Calculated properties

SevenNet-0 (machine-learned potential) run on rhombohedral Al2Ga3P2Sb3 (R3m) finished: B_0 = 53 GPa
HSE06 hybrid DFT run on monoclinic ordered Mo0.75W0.25O3 (Pm) finished: E_f = -1.94 eV atom⁻¹
HSE06 hybrid DFT run on orthorhombic CdBeSe2 (Pmn21) finished: calculated bandgap = 2.38 eV
rev-vdW-DF2 run on rhombohedral indium(II) sulfide (R-3m), (0001)-plane biaxial strain: -2% (remark: without LO-TO splitting) finished: highest-frequency Γ mode without LO–TO splitting = 296 cm⁻¹; vs measured: unstrained InS (Pnnm): highest zone-centre phonon = 317.6 cm⁻¹ (single crystal, 300 K, Raman scattering)
HSE06 hybrid DFT run on orthorhombic PdV (Pmma), +1.5% uniaxial deformation along [100], cell otherwise fixed finished: density of states within about 0.2 eV of the Fermi energy = 0.937 states/eV per atom, ⟨v_F⟩ = 3.672 10⁵ m/s, E(ε) − E(0) = 3.470 meV per atom, uniaxial stress (+ tensile, − compressive) = 4.821 GPa
DFT-LDA run on orthorhombic Ir5Ru (Cmmm) finished: density of states within about 0.2 eV of the Fermi energy = 0.877 states/eV per atom
r2SCAN+rVV10 run on PbNb2O6 (C2/m), +1.5% biaxial strain in the (001) plane finished: cell volume per atom = 14.9 Å³/atom; vs measured: unstrained PbNb2O6 (R3m): volume = 13.62 Å³/atom (diffraction)
MACE-MPA-0 (machine-learned potential) run on triclinic zinc metasilicate (P-1) finished: lowest zone-center optical phonon frequency (negative if imaginary) = 69.48 cm⁻¹
r2SCAN meta-GGA run on rhombohedral KFrF2 (R-3m), (0001)-plane biaxial strain: -3.6% finished: lowest zone-center optical phonon frequency (negative if imaginary) = 67.73 cm⁻¹, one-third of the trace of the high-frequency dielectric tensor = 2.319, mean long-wavelength refractive index = 1.523, double refraction (n_e − n_o) = -0.038
HSE06 hybrid DFT run on tetragonal Fr2AsIBr4 (I4mm) finished: E_f = -1.21 eV atom⁻¹
PBE0-1/3+SOC run on tetragonal Bi2YO4Br (P4/mmm) finished: calculated bandgap = 3.28 eV
GGA-PBEsol run on rhombohedral Cu3La (R-3m) finished: lowest zone-center optical phonon frequency (negative if imaginary) = 77.19 cm⁻¹, ρ_ph(300 K) in the ab plane = 20.94 micro-ohm cm, phonon-induced electrical resistivity in the c direction at room temperature = 58.43 micro-ohm cm, λ = 0.453, mean free path of electrons at room temperature = 4.762 nm
GFN1-xTB (tight binding) run on trigonal GeSiC (P3m1), [0001] axis strained uniaxially by -3% finished: calculated bandgap = 0.00 eV
HISS run on trigonal TiHf2S4Se2 (P3m1), at the lattice parameters of Hf2SnS4Se2 finished: calculated bandgap = 1.44 eV
GGA-PBEsol run on tetragonal Ba2C (P4/nmm) (remark: doubtful) finished: mean nearest-neighbour distance = 2.559 angstrom
r2SCAN+SOC run on InGaSbAs (P4/nmm) (remark: doubtful: the cell and its end members may not have kept one structure) finished: enthalpy of mixing ΔH_mix from the P4/nmm end members InGaSb2 and InGaAs2 = -0.189 meV per atom
HSE06 hybrid DFT run on BaLaAgS3 (Cmcm), -3% uniaxial strain along [001] (remark: without LO-TO splitting) finished: highest-frequency Γ mode without LO–TO splitting = 285 cm⁻¹
r2SCAN+D3(BJ) run on monoclinic ordered HfS0.5Se1.5 (Pm) finished: cell volume per atom = 24.6 Å³/atom
GGA-PBEsol run on orthorhombic CuAu7 (Fmmm) finished: calculated bandgap = 0.00 eV
r2SCAN meta-GGA run on LiRuF6 (P312), +2.4% biaxial strain in the (0001) plane, other dimensions held finished: maximum spin magnetic moment on a single atom = 1.835 μ_B, E(ε) − E(0) = 2.946 meV per atom, mean in-plane stress σ_∥ (positive = tensile) = 1.548 GPa
DFT-LDA run on tetragonal InAu2 (I4/mcm) finished: density of states within about 0.2 eV of the Fermi energy = 0.265 states/eV per atom
SCAN run on rhombohedral TaTiC (R3m) finished: density of states within about 0.2 eV of the Fermi energy = 0.645 states/eV per atom, ⟨v_F⟩ = 3.785 10⁵ m/s
B3LYP run on tetragonal manganese selenogallate (I-4), (001)-plane biaxial strain: -2.4% finished: lowest zone-center optical phonon frequency (negative if imaginary) = 76.46 cm⁻¹
r2SCAN meta-GGA run on tetragonal PtCaSi3 (I4mm) finished: density of states within about 0.2 eV of the Fermi energy = 0.264 states/eV per atom, intraband plasma frequency ω_p (isotropic average) = 4.822 eV, in-plane Drude plasma frequency = 5.064 eV, Drude plasma energy ħω_p along the c axis = 4.298 eV, direction-averaged ρλ = 16.67 10⁻¹⁶ Ω m², in-plane ρλ product = 15.71 10⁻¹⁶ Ω m²